DFT results

* rammelsbergite (NiAs2): PBEsol volume 15.9 Å³ per atom [expt.: volume 16.29 Å³/atom (diffraction)]
* B20 MnSi in P213: r²SCAN density 5.83 g/cm³, energy above competing phases -19 meV/atom, cohesive energy 4.28 eV/atom, states at Fermi level 0.25 per eV per atom [expt.: density 5.9 g/cm³ (given as specific gravity)]
* ZrCrB4 in Cmmm, wavelength: 633, thickness: 10: r²SCAN chroma C* 4, share of sunlight that a flat surface absorbs 44 %, transmittance of daylight through a film 10 nm thick 25 %, width of the hyperbolic range of photon energy 0.00 eV, contrast of the reflectance between polarisations at 633 nm 13 points
* MgS2 in Pnnm: r²SCAN volume 19.5 Å³ per atom
* PrAcO2Te in Pmmn: Boltzmann equation in r2SCAN share of the lattice thermal conductivity that is tunnelling between modes at 300 K by the Boltzmann equation in r2SCAN 3 %, mean lattice thermal conductivity at 300 K by the Boltzmann equation in r2SCAN 5.54 W/(m K), ratio of the lattice thermal conductivity in r2SCAN at 300 K in the best direction to that in the worst 3.7, lattice thermal conductivity in r2SCAN at 300 K in the worst direction 2.33 W/(m K), mean width of the phonons, as a share of their frequency, in r2SCAN at 300 K 1.3 %
* YbAgSb2 in P4/nmm: r2SCAN+rVV10 density 9.11 g/cm³, energy above competing phases -25 meV/atom, cohesive energy 3.37 eV/atom, states at Fermi level 0.66 per eV per atom
* NbBO4 in I41/amd: optB86b-vdW formation energy -2.75 eV per atom
* MnZrN2 in P2/c: r²SCAN volume 11.7 Å³ per atom
* La2RuOs3 in R-3m: PBEsol density 14.09 g/cm³, states at Fermi level 1.22 per eV per atom
* LiClF2 in C2/m: r2SCAN+rVV10 net magnetic moment 0.00 μB per atom
* Rb3H2(OH) in P2/m: r2SCAN+rVV10 net magnetic moment 0.00 μB per atom
* Y2RuSi3 in P6/mmm: r2SCAN+rVV10 net magnetic moment 0.00 μB per atom
* IBr5Cl4 in I4: r²SCAN field gradient Vzz at Cl 50.28 10²¹ V/m², asymmetry η of the gradient at Cl 0.04, quadrupole resonance frequency of ³⁵Cl 49.67 MHz, quadrupole coupling of ³⁵Cl 99.32 MHz
* BaIrSi in P213: r²SCAN formation energy -0.75 eV per atom
* Ti2NbB2 in P4/mbm: r²SCAN net magnetic moment 0.00 μB per atom
* ScIrGe in Pnma: r2SCAN, from the Fermi surface mean plasma frequency 1.82 eV
* Na2MgF4 in C2/m: rev-vdW-DF2 density 2.44 g/cm³
* ZnThN2 in R-3m, temperature: 300: r²SCAN lattice thermal conductivity in its best direction at 300 K by the Boltzmann equation in r2SCAN 24.26 W/(m K), lattice thermal conductivity in its worst direction at 300 K by the Boltzmann equation in r2SCAN 21.08 W/(m K), ratio of the best direction's lattice thermal conductivity to the worst's at 300 K by the Boltzmann equation in r2SCAN 1.15, mean lattice thermal conductivity with one isotope of each element at 300 K by the Boltzmann equation in r2SCAN 22.56 W/(m K), mean width of the phonons, as a share of their frequency, at 300 K by the Boltzmann equation in r2SCAN 1.5 %, share of the lattice thermal conductivity that is tunnelling between modes at 300 K by the Boltzmann equation in r2SCAN 1 %
* Sr9In5 in P4/mmm: PBEsol volume 37.8 Å³ per atom
* CuWO2(AsO4) in Pnma: r²SCAN computed Kane energy of the transition across the least direct gap 0.01 eV
* Ge2P2Se6 in R-3: r2SCAN+rVV10 mean hole mass within the layers 0.69 mₑ
* KGaI2Br2 in Cc: r2SCAN+rVV10 density 3.74 g/cm³, energy above competing phases 10 meV/atom, cohesive energy 2.79 eV/atom
* CaP2Br2 in P2_1: r2SCAN+rVV10 formation energy -1.35 eV per atom
* Cu4Cd3WS8 in I-4m2: r²SCAN density 4.80 g/cm³, energy above competing phases 71 meV/atom, cohesive energy 3.67 eV/atom